Computed values

Task: estimate the r2SCAN result for a neutral Na self-interstitial in tetragonal AuF4Na in #140 (24-atom supercell, referenced to the pure elements) (remark: doubtful: it includes the strain energy of another functional's geometry).
Answer: formation enthalpy -2.50 eV

Task: estimate the r2SCAN result for monoclinic As3GaIn2 (010) in #9 (film thickness 6.3 Å).
Answer: ionization energy 5.18 eV

Task: estimate the PBE result for orthorhombic Cs2FN (100) in #44 (film thickness 7.4 Å) (remark: doubtful: it includes the strain energy of another functional's geometry).
Answer: γ_surf 0.00 J/m^2

Task: estimate the PBEsol result for a Sn dopant on an Al site (next to 2 Co and 6 Ni) in trigonal Al3CoNi2 in #164 (1 of 18 replaced).
Answer: ΔE_sub 1.46 eV

Task: estimate the r2SCAN result for B2 FeRh in Pm-3m.
Answer: average DOS within approximately ±0.2 eV of the Fermi level 0.768 states/eV per atom, mean Fermi velocity ⟨v_F⟩ 3.372 10⁵ m/s, near-E_F spin polarization -80.32 % and largest on-site spin moment 3.353 Bohr magnetons
In the lab, FeRh (Pm-3m) shows an ordered moment of 3 μB (CsCl structure, for Fe, neutron scattering).

Q: What does PBE give for a W dopant on an Al site in α-Al2O3 (1 of 16 replaced)?
A: The net spin magnetic moment per cell is 3.001 Bohr magnetons.

Task: estimate the rev-vdW-DF2 result for an ultrathin sheet of hexagonal AsB in #187 (layer count 2).
Answer: cleaving energy 0.31 J/m^2

Q: What does LDA give for a neutral vacant Ge site (site 3 of 9) in monoclinic Ge9Sn in #8 (Sn-rich environment, 30 atoms per supercell) (remark: doubtful: it includes the strain energy of another functional's geometry)?
A: The formation enthalpy is 1.63 eV.

Q: What does PBEsol give for hcp Sr in #194?
A: The cell volume per atom is 52.3 Å^3/atom.
In the lab, Sr (Fm-3m) shows a volume of 56.32 Å³/atom (diffraction).

Q: What does PBEsol give for FeB-type SiTi (100) (film thickness 12.9 Å)?
A: The average nearest-neighbor distance is 2.451 angstrom, the separation of the film's two opposite outermost atomic planes is 11.32 angstrom and the shortest interatomic distance d_min is 2.369 angstrom.

Q: What does PBE give for monoclinic Ge2Ni3PtSi2 in #6?
A: The average DOS within approximately ±0.4 eV of the Fermi level is 0.328 states/eV per atom.

Task: estimate the PET-OMAD-S (machine-learned potential) result for a S dopant on a P site in orthorhombic As2Ga3P in #44 (1 of 5 replaced).
Answer: ΔE_sub -0.29 eV

Q: What does r2SCAN+rVV10 give for an ultrathin sheet of B6C3S2Se (remark: doubtful)?
A: The electron affinity is 3.30 eV.

Q: What does EAM (force field) give for D03-ordered AlFe3 (110) (film thickness 8.1 Å)?
A: The γ_surf is 1.47 J/m^2.

Task: estimate the PBEsol result for trigonal AlGaN2 in #156 (remark: doubtful: it includes the strain energy of another functional's geometry).
Answer: E_form -0.98 eV atom⁻¹

Q: What does PBE+D3(BJ) give for monoclinic Ga3InS2Se2 in #6?
A: The harmonic mean of the directional hole effective masses is 0.275 m0.

Task: estimate the rev-vdW-DF2 result for a sheet of GeSb2Te4 in R3m (2 layers) (remark: doubtful).
Answer: work function φ 5.20 eV

Task: estimate the PBE result for monoclinic Pb5S4Te in #12.
Answer: cell volume per atom 28.5 Å^3/atom

Task: estimate the PBE result for a neutral Li interstitial in ScGaN2 in P3m1 (36-atom cell, from the pure elements) (remark: doubtful: it includes the strain energy of another functional's geometry).
Answer: formation enthalpy 1.57 eV

Q: What does PBE give for a N dopant on an O site (site 8 of 8) in triclinic Hf3O8Zr in #1 (1 of 16 replaced)?
A: The length of lattice vector a is 5.089 angstrom, the unit-cell parameter b is 5.131 angstrom, the c is 5.298 angstrom, the average nearest-neighbor distance at the 3-coordinate dopant site is 2.163 angstrom and the volume change per atom is 0.646 %.

Q: What does optB88-vdW give for substitutional B in gray tin (Sn) (1 of 32 replaced)?
A: The average DOS within approximately ±0.4 eV of the Fermi level is 0.139 states/eV per atom.

Task: estimate the PET-MAD-S 1.6 (machine-learned potential) result for orthorhombic TiZr (100) in #59 (film thickness 10.7 Å).
Answer: γ_surf 1.85 J/m^2

Q: What does MACE-MPA-0 (machine-learned potential) give for trigonal PbSSe2Sn2 in #156?
A: The bulk modulus is 45 GPa.

Q: What does PBEsol give for a neutral vacant Ga site in rhombohedral GaInS3 in #161 (40-atom supercell, referenced to the pure elements) (remark: doubtful)?
A: The formation enthalpy is 4.54 eV.

Task: estimate the MACE-MPA-0 (machine-learned potential) result for hexagonal Hf3S3Sb2 in #189.
Answer: E_form -0.97 eV atom⁻¹

Q: What does WC give for ScBi3O4S2 in Amm2 (remark: doubtful: it includes the strain energy of another functional's geometry)?
A: The E_form is -1.48 eV atom⁻¹.

Task: estimate the PBEsol result for pyrite-type CuSe2.
Answer: average DOS within approximately ±0.4 eV of the Fermi level 0.562 states/eV per atom

Q: What does r2SCAN give for vacancy-ordered double perovskite Cl6Cs2Te (remark: doubtful: it includes the strain energy of another functional's geometry)?
A: The E_form is -1.54 eV atom⁻¹.

Q: What does SCAN give for an In dopant on a Sn site in monoclinic GeO4Sn in #14 (25% In doping)?
A: The largest on-site spin moment is 0.152 Bohr magnetons.

Q: What does LAK give for an ultrathin sheet of monoclinic MoS4W in #8 (1 layer thick)?
A: The ionization energy is 6.04 eV.

Q: What does r2SCAN give for the (10-10) surface of NiAl in R-3m (6.3 Å film)?
A: The work function φ is 4.39 eV.
When NiAl (CsCl structure (B2), Pm-3m) is measured, the work function is 4.81 eV ((110) face, photoemission low-energy cutoff).

Q: What does PBE+D3(BJ) give for an ultrathin sheet of monoclinic In6SSe3Te2 in #8 (layer count 2)?
A: The average nearest-neighbor distance is 2.657 angstrom, the thickness t measured between outermost atomic centres is 14.08 angstrom and the mean spacing of neighbouring layers is 8.484 angstrom.